Computed values

trigonal CrW3B8 (space group P3m1) was studied in SevenNet-l3i5 (machine-learned potential), where its formation energy per atom equals -0.4 eV atom⁻¹.
BiSbS3 (space group C2/m) was studied in DFT (r2SCAN) (remark: doubtful: it includes the strain energy of another functional's geometry), where its formation energy per atom equals -0.3 eV atom⁻¹.
MoN (space group P63/mmc) was studied in r2SCAN+D3(BJ), where its formation energy per atom equals -0.6 eV atom⁻¹. In the lab, MoN (phase not stated) shows a formation enthalpy of -70 kJ/mol.
Within DFT-PBE, AuVMoC2 (space group Pnnm) is found to have a formation energy per atom of 0.4 eV atom⁻¹.
tetragonal BiCaK (space group P4/nmm) was studied in SevenNet-0 (machine-learned potential), where its formation energy per atom equals -0.7 eV atom⁻¹.
orthorhombic TiHfSe4 (space group Cmmm) was studied in DFT (LDA) (remark: doubtful: it includes the strain energy of another functional's geometry), where its formation energy per atom equals -1.1 eV atom⁻¹.
tetragonal TiSnSr2O6 (space group I4/m) was studied in DFT-PBEsol, where its formation energy per atom equals -2.8 eV atom⁻¹.
AuAg2CuIn (space group R3m) was studied in revTPSS (remark: doubtful: it includes the strain energy of another functional's geometry), where its formation energy per atom equals 0.1 eV atom⁻¹.
Within DFT (r2SCAN), antifluorite Mg2Si is found to have a formation energy per atom of -0.2 eV atom⁻¹. Experiment gives it a formation enthalpy of -67 kJ/mol.
cubic TiSnBa2O6 (space group Fm-3m) was studied in DFT-PBE, where its formation energy per atom equals -2.6 eV atom⁻¹.
monoclinic Sn2Ag3Ni3 (space group Pm) was studied in DFT-PBEsol (remark: doubtful: it includes the strain energy of another functional's geometry), where its formation energy per atom equals 0.0 eV atom⁻¹.
Within MACE-MPA-0+D3(BJ) (machine-learned potential), In2Al3P2As3 (space group R3m) is found to have a formation energy per atom of -0.3 eV atom⁻¹.